crystal; symmetry; system; theory; remark; result; experiment
ordered LuW0.5Mo0.5; No. 99; -3% biaxial strain in the (100) plane; PET-MAD-S 1.6 (machine-learned potential); -; atomic volume 20.4 Å³ per atom; -
ZrAl3-type MnPd3; -; +2% biaxial strain in the (100) plane; SCAN; -; "mean density of states in a window of roughly ±0.2 eV centred on EF 0.665 states/eV per atom; spin polarization near the Fermi level -34.84 %; largest atomic spin magnetic moment 4.195 μB"; unstrained MnPd3 (I4/mmm): ordered moment 4 μB (powder, for Mn, neutron diffraction)
MnN2Se2; No. 164; -; r²SCAN+rVV10; -; ΔHf -0.40 eV per atom; -
MnFe; No. 65; -1.2% biaxial strain in the (010) plane; MEAM (force field); -; atomic volume 12.0 Å³ per atom; -
CdZrF6; No. 163; -1.5% biaxial strain in the (0001) plane; CAM-B3LYP; -; calculated min. direct gap 11.35 eV; -
Al4CO4; Cmc21; +2% biaxial strain in the (001) plane; PBEsol; -; average of the two in-plane principal stresses (tension taken as positive) 4.632 GPa; -
LiAg2; No. 227; -; r²SCAN; without LO-TO splitting; highest-frequency Γ mode without LO–TO splitting 253 cm^-1; -
SbS2; No. 12; +3% biaxial strain in the (001) plane, other dimensions held; LDA; doubtful; hole effective mass (harmonic mean over directions) 0.441 m_e; -